Simulation summary

## Co2PdAl3 (P4/mmm), neutral Pd vacancy, 24-atom cell
SCAN results
density of states within about 0.4 eV of the Fermi level: 0.370 states/eV per atom

## skippenite (Bi2Se2Te)
HSE06+D3(BJ) results
calculated widest gap near the Fermi level: 1.275 eV
calculated gap between filled and empty levels: 1.275 eV
experiment: Bi2Se2Te (alloy, R-3m): band gap = 0.25 eV (ARPES at 10-80 K)

## hexagonal Ga3NiSc3Ge2 (10-10) (P-62m), 22.9 Å thick
r²SCAN results
density of states within about 0.2 eV of the Fermi level: 0.418 states/eV per atom

## MgAg2Cu (I4/mmm), (100) surface, 10.0 Å film
HSE03 results
density of states within about 0.2 eV of the Fermi level: 0.310 states/eV per atom

## trigonal Cu5Ag4 (P3m1), Mg on the Ag site (Mg_Ag) (site 2 of 4), 25% Mg doping
vdW-DF-cx results
density of states within about 0.4 eV of the Fermi level: 0.297 states/eV per atom

## monoclinic ordered In0.625Al0.375As (Cm)
HSE06 results
calculated widest gap near the Fermi level: 1.201 eV
calculated gap between filled and empty levels: 1.201 eV

## 2H-silicon carbide, Au on the Si site (Au_Si), 2.78% Au doping
r²SCAN results
lattice constant a: 3.087 Å
lattice constant c: 5.073 Å
mean distance from the doped site to its 4 nearest neighbours: 2.128 Å
change in volume per atom: 1.282 %

## Ga6Ir4Y, film with its surfaces parallel to the (001) planes, ca. 9 Å thick, in the ordered crystal's own setting
HSE06 results
remark: doubtful: this k-mesh is coarse for a metal
work function: 4.51 eV